Q: What does DFT-HSE06 give for copper thiogallate [Pmc2₁] (nonmagnetic calculation)?
A: The volume is 18.9 Å³/atom.
In the lab, CuGaS2 (I-42d) shows a volume of 18.72 Å³/atom (diffraction).

Q: What does r²SCAN+rVV10 give for TlLaO2 [R-3m]?
A: The density is 8.21 g/cm³, the energy above competing phases is 116 meV/atom and the cohesive energy is 5.55 eV/atom.

Task: estimate the r²SCAN+rVV10 result for RbF₃ [Ibam].
Answer: net magnetic moment 0.00 μB/atom

Q: What does DFT-r2SCAN give for Sr3Pd3GeP2 [P-62m]?
A: The density is 5.82 g/cm³, the energy above competing phases is 20 meV/atom, the cohesive energy is 4.14 eV/atom and the states at Fermi level is 0.44 per eV per atom.

Task: estimate the DFT-r2SCAN result for TaMo [P4/nmm].
Answer: volume 16.7 Å³/atom

Task: estimate the DFT-r2SCAN result for CsAlS2 [C2/c].
Answer: electronic permittivity by r2SCAN 3.36

Task: estimate the the Wannier-Mott model (on r²SCAN's masses and permittivity) result for cubic barium metastannate [Pm3̄m] (remark: by the Wannier-Mott model).
Answer: computed binding energy of the exciton that the optical gap counts 0.11 eV

Task: estimate the DFT-PBEsol result for Cu6Sb [P4/mmm].
Answer: resistivity at 300 K of a square wire 8 nm wide 15.5 μΩ cm

Task: estimate the r²SCAN, harmonic result for Ti₂AuBe₂ [P4/mbm] (element: Au).
Answer: lowest optical phonon at Γ (negative if imaginary) by r2SCAN 82 cm⁻¹, highest phonon at Γ without the LO shift by r2SCAN 610 cm⁻¹, lowest phonon among the waves that double the cell (negative if imaginary) by r2SCAN -48 cm⁻¹, most imaginary phonon (negative, or 0 if there is none) by r2SCAN -48 cm⁻¹ and top of the phonon spectrum by r2SCAN 610 cm⁻¹

Q: What does r²SCAN+rVV10 give for wurtzite lithium fluoride?
A: The density is 2.21 g/cm³, the energy above competing phases is 44 meV/atom and the cohesive energy is 4.41 eV/atom.
When LiF (NaCl type, Fm-3m) is measured, the cohesive energy is 4.42 eV per atom. When LiF (cubic, Fm-3m) is measured, the density is 2.64 g/cm³ (298 K).

Q: What does DFT-r2SCAN give for Zr₃Ir [I4̄2m]?
A: The net magnetic moment is 0.06 μB/atom.

Q: What does r²SCAN+rVV10 give for CuBeF₄ [Pnma]?
A: The formation energy is -2.65 eV/atom.